[r2SCAN] TiIn (space group Pmma): volume = 19.1 Å³ per atom
[PBEsol] KAgO2 (space group C2/c): volume = 19.6 Å³ per atom
[vdW-DF3-opt2] Zn3HgS4 (space group Amm2): volume = 22.2 Å³ per atom
[PBEsol] Ba2BiSbO2Te3 (space group Cm): volume = 28.9 Å³ per atom
[r2SCAN] NiPdAu2Sn8 (space group I4/mmm): volume = 23.3 Å³ per atom
[rVV10] tetragonal CHN (space group I4mm), at 3 GPa: volume = 10.4 Å³ per atom
[PBEsol] SrTa2O6 (space group Pbam): volume = 13.3 Å³ per atom; vs experiment: SrTa2O6 (Pnma): volume 13.12 Å³/atom (diffraction)
[HSE06] Mg2SnO4 (space group Cmc2_1), at 5 GPa: volume = 10.3 Å³ per atom
[MACE-MPA-0 (machine-learned potential)] Ir2CuZn (space group P4mm), -1.5% uniaxial strain along [100]: volume = 13.6 Å³ per atom
[SevenNet-0 (machine-learned potential)] YIn2ScO6 (space group P1): volume = 13.7 Å³ per atom
[N12] TaNi2Si2 (space group I4/mmm): volume = 12.7 Å³ per atom
[r2SCAN] GdCu2In (space group Fm-3m): volume = 18.3 Å³ per atom; vs experiment: volume 18.31 Å³/atom (diffraction)
[PBEsol] B2AsP (space group P3m1), 2 + 2 superlattice: volume = 12.6 Å³ per atom
[r2SCAN] hcp Rh: volume = 13.8 Å³ per atom; vs experiment: Rh (Fm-3m): volume 13.75 Å³/atom (diffraction)
[HSE06] TiNb3 (space group Immm): volume = 17.6 Å³ per atom
[PET-MAD-S 1.6 (machine-learned potential)] SrInS2Cl (space group C2/m): volume = 28.1 Å³ per atom
[vdW-DF2] BaRh2GeAs (space group I4mm), -1.5% biaxial strain in the (001) plane: volume = 23.6 Å³ per atom
[HSE12s] Sc2Ru3Al (space group Cmmm): volume = 15.1 Å³ per atom
[PBEsol] Cs2PtF4Cl2 (space group I4/mmm), +1% uniaxial strain along [001]: volume = 23.0 Å³ per atom
[r2SCAN+rVV10] ZrTi2Pd3Zn6 (space group Imm2): volume = 14.8 Å³ per atom
[r2SCAN+D4] K3Au3P2 (space group R-3m): volume = 26.3 Å³ per atom
[PET-OMat-S+D3(BJ) (machine-learned potential)] Ba2STe (space group P4/mmm): volume = 38.0 Å³ per atom
[PBEsol] Na2SnMg2Te4 (space group C2/m): volume = 30.9 Å³ per atom
[MACE-MPA-0 (machine-learned potential)] Mg3AlGaS6 (space group R3m): volume = 21.6 Å³ per atom